First-principles data

At the SevenNet-l3i5 (machine-learned potential) level, TiSiO4 (space group P2) shows a G<sub>H</sub> of 18.45 GPa, a VRH Young's modulus of 50.25 GPa, a ν (Hill average) of 0.362, a longitudinal sound speed in the polycrystalline material of 6.111 km/s, a transverse sound velocity v<sub>t</sub> of the polycrystalline aggregate of 2.841 km/s and a Debye temperature from elastic constants of 370.8 K. At the SevenNet-l3i5 (machine-learned potential) level, AlTiCe<sub>2</sub>O<sub>6</sub> (space group P4/mmm) shows a G<sub>H</sub> of 93.03 GPa, a VRH Young's modulus of 238.9 GPa, a c<sub>11</sub> of 316.6 GPa, a c<sub>12</sub> of 123.7 GPa, a c<sub>13</sub> of 119.2 GPa and a c<sub>33</sub> of 302.3 GPa. According to MACE-MPA-0 (machine-learned potential), Mg<sub>2</sub>Sb<sub>3</sub>AsO<sub>12</sub> (space group Cmm2) has a G<sub>H</sub> of 98.11 GPa, a VRH Young's modulus of 246.2 GPa, a ν (Hill average) of 0.255, a longitudinal sound speed in the polycrystalline material of 7.270 km/s, a transverse sound velocity v<sub>t</sub> of the polycrystalline aggregate of 4.171 km/s and a Debye temperature from elastic constants of 617.7 K. According to PET-OMat-S (machine-learned potential), Co<sub>2</sub>Nb (space group Fd-3m) has a G<sub>H</sub> of 111.3 GPa, a VRH Young's modulus of 282.2 GPa, a c<sub>11</sub> of 325.1 GPa, a c<sub>12</sub> of 140.8 GPa, a c<sub>44</sub> of 126.3 GPa and a ν (Hill average) of 0.267. When Co2Nb (Fd-3m) is measured, the Young's modulus is 290 GPa (nanoindentation). According to MACE-MPA-0 (machine-learned potential), Mn<sub>3</sub>VO<sub>8</sub> (space group Pmmm) has a G<sub>H</sub> of 75.34 GPa and a VRH Young's modulus of 190.6 GPa. At the LDA level, Ni<sub>2</sub>RuGe<sub>6</sub> (space group P-3m1) shows a G<sub>H</sub> of 29.27 GPa, a VRH Young's modulus of 81.91 GPa, a c<sub>11</sub> of 169.2 GPa, a c<sub>12</sub> of 121.7 GPa, a c<sub>13</sub> of 109.7 GPa and a c<sub>33</sub> of 198.4 GPa. At the SevenNet-0 (machine-learned potential) level, anatase TiO2 (space group I41/amd) shows a G<sub>H</sub> of 49.00 GPa, a VRH Young's modulus of 134.6 GPa, a c<sub>11</sub> of 295.4 GPa, a c<sub>12</sub> of 155.0 GPa, a c<sub>13</sub> of 138.9 GPa and a c<sub>33</sub> of 191.6 GPa. In the lab, TiO2 (rutile, P42/mnm) shows a shear modulus of 115 GPa. In the lab, TiO2 (tetragonal) shows a Young's modulus of 283 GPa. At the PET-OMat-S (machine-learned potential) level, GaBAsSb (space group R3m) shows a G<sub>H</sub> of 48.09 GPa, a VRH Young's modulus of 118.6 GPa, a c<sub>11</sub> of 141.9 GPa, a c<sub>12</sub> of 40.85 GPa, a c<sub>13</sub> of 34.05 GPa and a c<sub>33</sub> of 165.4 GPa. According to GGA-PBEsol, CuAlTe2 (space group I-42d) has a G<sub>H</sub> of 25.63 GPa, a VRH Young's modulus of 67.01 GPa, a c<sub>11</sub> of 80.15 GPa, a c<sub>12</sub> of 46.38 GPa and a c<sub>13</sub> of 47.12 GPa. At the MACE-MPA-0+D3(BJ) (machine-learned potential) level, InGaNAs (space group Cm) shows a G<sub>H</sub> of 18.97 GPa, a VRH Young's modulus of 51.59 GPa, a ν (Hill average) of 0.359, a longitudinal sound speed in the polycrystalline material of 3.902 km/s, a transverse sound velocity v<sub>t</sub> of the polycrystalline aggregate of 1.827 km/s and a Debye temperature from elastic constants of 225.7 K. At the SevenNet-l3i5 (machine-learned potential) level, BiMn<sub>2</sub>As (space group P-6m2) shows a G<sub>H</sub> of 27.32 GPa, a VRH Young's modulus of 71.70 GPa, a c<sub>11</sub> of 89.81 GPa, a c<sub>12</sub> of 55.63 GPa, a c<sub>13</sub> of 48.77 GPa and a c<sub>33</sub> of 88.01 GPa. At the PET-OMAD-S (machine-learned potential) level, ZnCdSe<sub>2</sub> (space group P-4m2) shows a G<sub>H</sub> of 21.22 GPa, a VRH Young's modulus of 56.51 GPa, a c<sub>11</sub> of 89.55 GPa, a c<sub>12</sub> of 29.13 GPa, a c<sub>13</sub> of 47.97 GPa and a c<sub>33</sub> of 75.09 GPa. According to SevenNet-0 (machine-learned potential), spinel Ni<sub>2</sub>CuS<sub>4</sub> has a G<sub>H</sub> of 30.70 GPa, a VRH Young's modulus of 84.26 GPa, a c<sub>11</sub> of 138.5 GPa, a c<sub>12</sub> of 95.66 GPa, a c<sub>44</sub> of 39.05 GPa and a ν (Hill average) of 0.372. At the GGA-PBEsol level, ZrO<sub>2</sub> (space group P4<sub>2</sub>/nmc) shows a G<sub>H</sub> of 76.91 GPa, a VRH Young's modulus of 203.4 GPa, a c<sub>11</sub> of 372.6 GPa, a c<sub>12</sub> of 223.3 GPa and a c<sub>13</sub> of 65.42 GPa. Experimentally, it has a Young's modulus of 200 GPa (TZP ceramic). Experimentally, ZrO2 (monoclinic, P21/c) has a shear modulus of 96 GPa (polycrystal, 298 K). According to MACE-MPA-0 (machine-learned potential), Ni<sub>3</sub>PdGeSi<sub>3</sub> (space group Pm) has a G<sub>H</sub> of 64.97 GPa and a VRH Young's modulus of 170.2 GPa. According to PET-OMat-S (machine-learned potential), AuSbO<sub>2</sub> (space group R-3m) has a G<sub>H</sub> of 10.43 GPa, a VRH Young's modulus of 30.17 GPa, a c<sub>11</sub> of 110.8 GPa, a c<sub>12</sub> of 65.12 GPa, a c<sub>13</sub> of 83.18 GPa and a c<sub>33</sub> of 198.7 GPa.